DFT results

crystal  symmetry  case  measured  theory  V/N [A^3/atom]
SrGa4O7  C2/c  -0.8% uniaxial strain along [001]  unstrained SrGa4O7 (C2/c): volume 14.11 Å³/atom (diffraction)  r2SCAN  14.2